DFT results

Within PET-OMAD-S (machine-learned potential), SrCaNI (space group P6$_3$mc) is found to have a bulk modulus B$_0$ of 49 GPa.

AuSnBi (space group F$\bar{4}$3m) was studied in PET-OMAD-S (machine-learned potential), where its C$_{11}$ equals 86.07 GPa, its C$_{12}$ equals 56.95 GPa and its C$_{44}$ equals -5.18 GPa.

NaCd$_2$GaO$_4$ (space group I$\bar{4}$2m) (in the unit cell of AgCd$_2$GaO$_4$) was studied in hybrid DFT (HSE06), where its theoretical direct gap E$_g$,dir equals 2.453 eV.

Within BEEF-vdW, NaLiZnS$_2$ (space group P3m1) is found to have an E$_f$ of -1.16 eV per atom.

Within DFT-PBEsol, Si4GeSn3 (space group R3m) is found to have a C$_{33}$ of 119.9 GPa, a C$_{44}$ of 28.48 GPa, a polycrystalline Poisson's ratio ν (Hill average) of 0.296, a Vickers hardness H$_V$ from an empirical formula of 4.209 GPa, a speed of sound (longitudinal, polycrystalline) of 4.657 km s⁻¹ and a transverse wave speed c$_T$ in a polycrystalline solid of 2.505 km s⁻¹.

In the lab, WO2 (P21/c) shows a volume of 11.09 Å³/atom (diffraction). tungsten dioxide (WO$_2$) (space group R3m) was studied in r2SCAN+D3(BJ), where its volume equals 11.4 Å³ per atom.

Within hybrid DFT (HSE06), NbTiRuC (space group P$\bar{6}$m2) is found to have a theoretical band gap E$_g$ of 0.00 eV.

LaNi$_2$P$_2$ (space group I4/mmm) (at 7.5 GPa) was studied in hybrid DFT (HSE06), where its electronic density of states near the Fermi level (within about 0.2 eV) equals 0.263 states/eV per atom.

sulfur hexafluoride (SF$_6$) (space group Im$\bar{3}$m) (at 8 GPa) was studied in GLLB-SC, where its theoretical direct gap E$_g$,dir equals 11.06 eV.

Nb$_2$Pd$_3$ (space group Immm) was studied in DFT-PBEsol, where its E$_f$ equals -0.38 eV per atom.

Cs2Na2HgP2 (space group R-3m) was studied in DFT (r2SCAN) (remark: doubtful), where its reciprocal of the direction-averaged inverse hole effective mass equals 1.847 m₀.

Mg$_3$TaRh$_4$ (space group R$\bar{3}$m) was studied in DFT (r2SCAN), where its phonon-limited in-plane resistivity ρ$_{ab}$ at 300 K equals 8.917 uOhm cm, its e-ph resistivity at 300 K (I ∥ c) equals 11.81 uOhm cm, its electron-phonon coupling strength λ equals 0.124 and its electronic mean free path at T = 300 K equals 20.99 nm.

CuMn$_2$InS$_4$ (space group I$\bar{4}$2m) was studied in hybrid DFT (HSE06), where its theoretical direct gap E$_g$,dir equals 2.395 eV and its largest local spin magnetic moment μ$_{spin}$ equals 4.427 μB.

Experimentally, Mg3BN3 (P63/mmc) has a volume of 12.46 Å³/atom (diffraction). Within PET-OMat-S (machine-learned potential), hexagonal magnesium boron nitride is found to have a volume of 12.7 Å³ per atom.

Within hybrid DFT (HSE06), Ba$_4$Tl$_3$InBi$_2$As$_2$ (space group Cm) is found to have a theoretical band gap E$_g$ of 1.06 eV.

Cd$_4$BeTe$_5$ (space group R3m) was studied in DFT-PBEsol, where its m$_e$* equals 0.08 m₀.

La$_3$Hf$_2$ScGa$_6$ (space group Cmmm) was studied in rVV10, where its electronic density of states near the Fermi level (within about 0.4 eV) equals 0.775 states/eV per atom.

H$_3$BOF$_4$ (space group P$\bar{1}$) (at 4.5 GPa) was studied in rVV10 (remark: without LO-TO splitting), where its ω$_{max}$(Γ) equals 3160 1/cm.

Within PET-MAD-S 1.6+D3(BJ) (machine-learned potential), KMg$_4$PAs$_2$ (space group P4/mmm) is found to have a G$_{VRH}$ of 17.82 GPa, a Hill-averaged Young's modulus of 44.87 GPa, a C$_{11}$ of 91.96 GPa, a C$_{12}$ of 12.98 GPa, a C$_{13}$ of 7.92 GPa and a C$_{33}$ of 50.34 GPa.

Within LAK, ScBi$_2$O$_4$Br (space group P4/mmm) is found to have a m$_e$* of 0.28 m₀.

Pd$_2$AgB (space group R3m) was studied in vdW-DF3-opt2, where its electronic density of states near the Fermi level (within about 0.2 eV) equals 0.241 states/eV per atom and its avg. Fermi velocity v$_F$ equals 7.548 10⁵ m/s.

ordered Mg$_{0.625}$Hg$_{0.375}$S (space group P3m1) was studied in DFT (r2SCAN), where its volume equals 23.9 Å³ per atom.

When LiBF4 (P3121) is measured, the formation enthalpy is -1838.4 kJ/mol, or -3.1756 eV/atom (298 K). lithium tetrafluoroborate (LiBF$_4$) (space group Cmcm) was studied in r2SCAN-L (remark: doubtful: it includes the strain energy of another functional's geometry), where its E$_f$ equals -2.97 eV per atom.

Within AM05, CsKSb2O4 (space group C2) (remark: doubtful: it relaxed to a cell whose proportions differ from the given one's by over 8%) is found to have a volume of 23.1 Å³ per atom.

Within DFT (r2SCAN), Cd$_3$SeTe$_2$ (space group Imm2) is found to have a volume of 33.0 Å³ per atom.

Within DFT-PBEsol, Sc$_3$NiCu$_2$ (space group Cmmm) is found to have an electronic density of states near the Fermi level (within about 0.2 eV) of 0.691 states/eV per atom.

CaInSI (space group R3m) was studied in G0W0+BSE, where its n at 589 nm including e–h interaction equals 2.615.

Within revTPSS, ordered BeCdS$_{1.5}$Te$_{0.5}$ (space group R3m) is found to have a m$_e$* of 0.21 m₀.

K$_3$AuSe$_2$ (space group R$\bar{3}$c) was studied in DFT (r2SCAN), where its theoretical direct gap E$_g$,dir equals 2.642 eV.

ZnScGaSe$_3$Te (space group P1) (in the unit cell of ZnAlGaSe$_3$Te) was studied in DFT (r2SCAN), where its lowest zone-center optical phonon frequency (negative if imaginary) equals 57.31 1/cm, its average electronic part of the relative permittivity equals 7.097 and its direction-averaged n(0) equals 2.664.

Within DFT (r2SCAN), La$_5$Te (space group P4/mmm) is found to have a volume of 35.8 Å³ per atom.

Ni$_6$Ge$_2$Si (space group P$\bar{6}$2m) (+2% (0001) biaxial strain, out-of-plane dimension fixed) was studied in DFT (LDA), where its electronic density of states near the Fermi level (within about 0.2 eV) equals 0.359 states/eV per atom.